- Li4ZnN2 (space group R-3m): HSEsol calculated band gap Eg 2.1 eV
- rhombohedral Cu3AgGa4O8 (space group #166): HSE06 hybrid DFT calculated band gap Eg 2.3 eV
- rhombohedral BaZrO3 (space group #167), (11-20) face, d_slab = 5.9 Å: HSE06 hybrid DFT calculated band gap Eg 4.7 eV; vs expt.: bulk BaZrO3 (perovskite, Pm-3m): band gap 5.0 eV (powder, optical spectroscopy)
- monoclinic La8AgGa2 (space group #12), (100) face, d_slab = 18.1 Å: r2SCAN meta-GGA calculated band gap Eg 0.0 eV
- cubic Nb3Al2C (space group #213), (001) face, d_slab = 5.3 Å: r²SCAN+rVV10 calculated band gap Eg 0.0 eV
- half-Heusler TiRhSb: r²SCAN+D3(BJ)-ATM calculated band gap Eg 0.9 eV
- ZrSnPtSe4S2 (space group Cm): r²SCANh calculated band gap Eg 1.4 eV
- Sr2Rh, (111)-oriented film, approximately 8 Å thick: HSE06 hybrid DFT calculated band gap Eg 0.0 eV
- rhombohedral Pd3S2 (space group #155): r²SCAN+rVV10 calculated band gap Eg 0.0 eV
- Mg2YPd4Al (space group R-3m), (11-20) surface, 6.8 Å film: r²SCAN+D3(BJ) calculated band gap Eg 0.0 eV
- BaRh2Zn (space group R-3m), (11-20) surface, 8.8 Å film: HSE06 hybrid DFT calculated band gap Eg 0.0 eV
- Lu6In2S11O (space group P1): HSE06 hybrid DFT calculated band gap Eg 2.8 eV
- monoclinic TlInF3 (space group #12), (110) face, d_slab = 8.4 Å: vdW-DF3-opt1 calculated band gap Eg 2.6 eV
- orthorhombic Sr2AgCuAs2 (space group #38): HSE06 hybrid DFT calculated band gap Eg 0.6 eV
- Cs2Li3I5 (space group C2/m): HSE03+SOC calculated band gap Eg 4.4 eV
- trigonal GaAl3As3Sb (space group #156), (11-20) face, d_slab = 8.2 Å: HISS calculated band gap Eg 2.2 eV